When rhombohedral Ga3Al2N3As2 (R3m) is calculated with r2SCAN+rVV10+SOC, the heat of formation is -0.45 eV/atom. We ran HSE on rhombohedral cadmium hafnium oxide (CdHfO3) (R-3) (+2.4% biaxial strain parallel to (10-10), zero out-of-plane strain) (remark: without LO-TO splitting) and found that its highest phonon wavenumber at q = 0 (without LO–TO splitting) is 629 cm^-1. We ran PET-OMat-S (machine-learned potential) on cubic Ge7Si (P-43m) and found that its volume is 23.4 Å³/atom. When monoclinic CaClI (C2/m) (under uniaxial strain of +3% in the [001] direction) is calculated with GW (G0W0@HSE06) (remark: doubtful: the step to a band edge, which was taken from another method's bands, may not hold here), the theoretical band gap E_g is 6.47 eV. We ran GGA-PBEsol on rhombohedral zinc hafnium oxide (ZnHfO3) (R3c) and found that its volume is 11.5 Å³/atom. When cubic TaNiCuAl intermetallic (F-43m) is calculated with PET-OMAD-S (machine-learned potential), the volume is 13.3 Å³/atom. When cubic barium radium fluoride (BaRa3F8) (Pm-3m) is calculated with SCAN (remark: doubtful: it includes the strain energy of another functional's geometry), the heat of formation is -4.13 eV/atom. When orthorhombic Mn3Mo intermetallic (Immm) is calculated with SevenNet-0 (machine-learned potential) (remark: doubtful: it relaxed to a cell whose proportions differ from the given one's by over 8%), the bulk modulus B is 241 GPa. When monoclinic Mg2BrI3 (Pm) is calculated with MACE-MPA-0+D3(BJ) (machine-learned potential), the volume is 32.6 Å³/atom. When orthorhombic TaCo5 intermetallic (Cmmm) is calculated with LDA, the theoretical band gap E_g is 0.00 eV. When rhombohedral SnAs2Te4 (R-3m) is calculated with HSEsol, the theoretical band gap E_g is 0.42 eV. When rhombohedral scandium indium aluminum nitride (Sc2InAlN4) (R-3m) is calculated with r²SCAN, the directionally averaged hole effective mass (harmonic mean) is 0.652 m0. When tetragonal manganese beryllium zinc oxide (MnBeZn2O4) (I-42m) (-2.4% [110] uniaxial strain, lateral dimensions fixed) is calculated with HSE (remark: without LO-TO splitting), the highest phonon wavenumber at q = 0 (without LO–TO splitting) is 694 cm^-1. When monoclinic In4N2PAs (Pm) ([010], [001] shear strain component = +2.25%) is calculated with HSE, the electronic DOS in a window of about ±0.2 eV centered on the Fermi energy is 0.101 states/eV per atom, the strain-induced change in total energy is 0.939 meV atom⁻¹ and the stress in shear is 0.690 GPa. We ran HSE on tetragonal tin silicide (SnSi2) (I-4m2) (+2% biaxial strain parallel to (001), zero out-of-plane strain) and found that its theoretical band gap E_g is 0.84 eV. When rhombohedral Ga5PAs3Sb (R3m) is calculated with GGA-PBEsol (remark: without LO-TO splitting), the highest phonon wavenumber at q = 0 (without LO–TO splitting) is 348 cm^-1. We ran r²SCAN on Li5NBr2 (Immm) and found that its unit cell dimension a is 3.891 angstrom, its b is 6.019 angstrom, its length of lattice vector c is 11.73 angstrom, its ρ_calc is 2.521 g/cm^3, its mean nearest-neighbour (NN) spacing is 2.105 angstrom and its min. N–1NN distance is 1.912 angstrom. As measured, it has a = 6.024, b = 11.796, c = 3.907 Å (powder X-ray diffraction, on the paper's own axes). When orthorhombic ZrTi3N4O2 (Amm2) is calculated with r²SCAN, the average bond length from Ti to its 5 closest atoms is 1.978 angstrom. We ran SevenNet-l3i5 (machine-learned potential) on RuNiCuAl2 (I4mm) (+1.2% uniaxial strain along [110]) and found that its volume is 12.7 Å³/atom. When orthorhombic cesium lithium copper bromide (CsLiCu2Br4) (I222) (under uniaxial strain of +1% in the [100] direction) is calculated with GGA-PBEsol, the theoretical minimum direct energy gap is 2.792 eV. When 1T-TiSe2 (P-3m1) (under uniaxial strain of -2.4% in the [1-100] direction) is calculated with rVV10, the electronic DOS in a window of about ±0.2 eV centered on the Fermi energy is 0.332 states/eV per atom, the Fermi-surface average of v_F is 3.541 10⁵ m/s, the strain-induced change in total energy is 4.159 meV atom⁻¹ and the σ_uniaxial (tensile > 0) is -2.368 GPa. When CaZrP2O8 (P-3m1) is calculated with r²SCAN, the electron effective mass is 0.78 m0. When monoclinic TaGaSeCl4 (C2) is calculated with r2SCAN+rVV10 (remark: without LO-TO splitting), the highest phonon wavenumber at q = 0 (without LO–TO splitting) is 363 cm^-1. We ran GGA-PBEsol on trigonal Cd2Zn2SSe3 (P3m1) and found that its lowest optical-branch frequency at the BZ center (negative for an imaginary mode) is 29.02 cm^-1. When tetragonal V2W intermetallic (I4/mmm) (keeping the Nb2W lattice) is calculated with GGA-PBEsol, the electronic DOS in a window of about ±0.2 eV centered on the Fermi energy is 1.466 states/eV per atom, the Fermi-surface average of v_F is 3.077 10⁵ m/s, the free-carrier plasma energy averaged over all directions is 5.279 eV, the in-plane Drude plasma frequency is 5.716 eV, the bare c-axis plasma frequency ω_p,c is 4.273 eV and the direction-averaged ρλ is 6.665 10⁻¹⁶ Ω m². We ran HSE on monoclinic calcium tin lead telluride (Ca2SnPb3Te6) (C2) and found that its ΔE_mix vs. Immm CaPb2Te3 and Immm CaSn2Te3 is 1.039 meV atom⁻¹ and its directionally averaged hole effective mass (harmonic mean) is 0.156 m0. When monoclinic Ag2ZnGeSeTe3 (Cm) is calculated with AM05, the electronic DOS in a window of about ±0.2 eV centered on the Fermi energy is 0.116 states/eV per atom. We ran rVV10 on Y4PNS2 (P2/m) and found that its electronic DOS in a window of about ±0.2 eV centered on the Fermi energy is 0.306 states/eV per atom. We ran r²SCAN on tetragonal Sr2InO3Cl (P4/nmm) and found that its heat of formation is -2.58 eV/atom. We ran HSE on rhombohedral Ir4Ni intermetallic (R-3m) and found that its theoretical band gap E_g is 0.00 eV. When Nb4As3P (C2) is calculated with PET-OMAD-S (machine-learned potential), the Voigt–Reuss–Hill shear modulus is 79.16 GPa, the polycrystalline Young's modulus (Hill) is 204.1 GPa, the maximum zone-centre phonon frequency ω_max of the modelled cell is 338.6 cm^-1, the ΔE_mix vs. I41md NbAs and I41md NbP is 8.893 meV atom⁻¹, the VRH Poisson's ratio is 0.289 and the longitudinal wave velocity of the polycrystalline aggregate is 5.866 km s⁻¹. When cubic TiIrCoAl intermetallic (F-43m) (under 4 GPa) is calculated with GGA-PBEsol (remark: doubtful: the average over energy may be far from the value at the Fermi level itself, and can even change the other way), the electronic DOS in a window of about ±0.2 eV centered on the Fermi energy is 0.393 states/eV per atom and the degree of spin polarisation around E_F is 67.28 %.